La₃AsO₆ (space group No. 36) by HSE06 → calculated band gap 4.42 eV
CsCeSeF₂ (space group No. 63) by r²SCAN+rVV10 → calculated band gap 0.00 eV
K₂AgCoF₆ (space group No. 71) by HSE06 → calculated band gap 2.02 eV
Li₄SeO₅ (space group No. 15) by HSE06 → calculated band gap 4.81 eV
K₂InPuCl₆ (space group No. 14) by r²SCAN+U → calculated band gap 1.99 eV
CdZnTiO₄ (space group No. 63) by HSE06 → calculated band gap 4.16 eV
Ba6P2ON (space group C2/m) by r²SCAN+rVV10 → calculated band gap 0.00 eV
RbHgF₂ (space group No. 6) by HSE06 → calculated band gap 3.11 eV
Cs2Co(CO3)2 (space group C2/m) by HSE06 → calculated band gap 4.56 eV
Ag₁₀Si₄O₁₃ (space group No. 2) by HSE06 → calculated band gap 1.63 eV
m-LaVO₄ by HSE06 → calculated band gap 5.15 eV; vs measured: band gap 3.4 eV (monoclinic monazite, powder, 300 K, diffuse reflectance)
Ca4Pt (space group I41/amd) by r2SCAN → calculated band gap 0.00 eV
Cr₉(PO₄)₈ (space group No. 2) by HSE06 → calculated band gap 0.07 eV
AgGeO(AsO₄) (space group No. 15) by HSE06 → calculated band gap 2.35 eV
Ag₄MnGe₂S₇ (space group No. 9) by r2SCAN → calculated band gap 1.41 eV
RbKAs (space group No. 51) by r²SCAN+rVV10 → calculated band gap 0.00 eV
Sr₃LaPd₈ (space group No. 160) by r2SCAN → calculated band gap 0.00 eV
BaCuMg₂S₄ (space group No. 63) by HSE06 → calculated band gap 0.00 eV
CaCr₄(PO₄)₄ (space group No. 1) by r²SCAN+U → calculated band gap 0.91 eV
KSb(PO4)2 (space group R-3) by HSE06 → calculated band gap 5.22 eV
Cu₈O₇ (space group No. 119) by r²SCAN+U → calculated band gap 0.00 eV
Rb₃AcNb₂O₈ (space group No. 164) by HSE06 → calculated band gap 5.73 eV
Mo₃Se₄S₂ (space group No. 156) by GW (G0W0@r²SCAN) → calculated band gap 0.92 eV
FrMnTe2 (space group C2/c) by r²SCAN+rVV10 → calculated band gap 0.00 eV